## monoclinic Fe21Ga9O40 [C2, monoclinic]
r²SCAN+U results
remark: the magnetic order is undecided
net spin moment: 1.21 Bohr magnetons per atom
experimental value: Ga0.9Fe2.1O4 (Fd-3m): saturation moment per atom 0.4371 μB (nanostructure, 4.2 K, magnetometry extrapolated to infinite field)

## tetragonal VH2 [I4/mmm, tetragonal]
r2SCAN meta-GGA results
net spin moment: 0.00 Bohr magnetons per atom

## Al4GeO8 [P21/c]
HSE06 hybrid DFT results
net spin moment: 0.00 Bohr magnetons per atom

## orthorhombic Ta19Ir18Cu3 [Pmm2, orthorhombic]
r2SCAN meta-GGA results
net spin moment: 0.00 Bohr magnetons per atom

## CsRb2TlAt4 [R-3m]
r²SCAN+rVV10 results
net spin moment: 0.00 Bohr magnetons per atom

## monoclinic Mg2WSe5 [P2, monoclinic]
r²SCAN+rVV10 results
net spin moment: 0.00 Bohr magnetons per atom

## orthorhombic Zr6MnRu3Al2O2 [Imm2, orthorhombic]
r2SCAN meta-GGA results
net spin moment: 0.00 Bohr magnetons per atom

## hexagonal YCu2 [P6/mmm, hexagonal]
r2SCAN meta-GGA results
net spin moment: 0.00 Bohr magnetons per atom